First-principles data

formula & space group & case & theory & result & experimental value \\
\hline
Pb2SnS3 & Amm2 & -1% uniaxial strain along [001] & rev-vdW-DF2 & strain energy per atom 0.497 meV/atom; axial stress under uniaxial loading (tensile positive) -0.565 GPa & - \\
Ti2TaMoC3 & P-1 & +1% (010) biaxial strain & DFT-r2SCAN & largest C–ligand distance in the first coordination shell 2.248 Å; strain along the (010) plane normal -0.661 % & - \\
Zr4HfC4 & I4/m & - & DFT-PBEsol & volume 14.1 Å³ per atom & - \\
FeCo7 & Fm-3m & - & LAK & volume 11.7 Å³ per atom & - \\
Na5CoSeO2 & P4/mmm & - & DFT-HSE06 & theoretical band-gap energy 2.17 eV & - \\
chalcopyrite ZnSnAs2 & I-42d & -1.5% biaxial strain in the (001) plane & N12 & theoretical band-gap energy 0.00 eV & unstrained ZnSnAs2 (I-42d): band gap = 0.7 eV (polycrystal, thermal gap from Arrhenius slope of high-temperature conductivity) \\
CaMgNiGa2 & P4/mmm & at 1.5 GPa & DFT-PBEsol & theoretical band-gap energy 0.00 eV & - \\
Zn2ScPd3 & P4/mmm & - & DFT-PBEsol & volume 14.9 Å³ per atom & - \\